Calculated properties

Q: What does PBE+D3(BJ) give for HfTaS₃Se in No. 156?
A: The volume is 20.6 Å³/atom.

Task: estimate the PET-MAD-S 1.6 (machine-learned potential) result for B₃NP₂ in No. 156.
Answer: volume 9.8 Å³/atom

Task: estimate the rev-vdW-DF2 result for MoTaSe₄ in No. 187 (at 1.5 GPa).
Answer: volume 20.6 Å³/atom

Task: estimate the PET-OMat-S+D3(BJ) (machine-learned potential) result for AlB₅N₆ in No. 189 (at 1.5 GPa).
Answer: volume 9.0 Å³/atom

Q: What does LDA give for TaPtAs₂Cl₂ in No. 6?
A: The volume is 20.0 Å³/atom.

Task: estimate the PBE result for Al₂B₃N₃P₂ in No. 8 (at 15 GPa).
Answer: volume 9.5 Å³/atom

Q: What does rigid-ion Morse (force field) give for ordered Sn₀.₅Ge₀.₂₅Si₀.₂₅O₂ in No. 47?
A: The volume is 10.4 Å³/atom.

Q: What does PBEsol give for NbC in No. 160?
A: The volume is 13.8 Å³/atom.
Experiment gives NbC (Fm-3m) a volume of 11.16 Å³/atom (diffraction).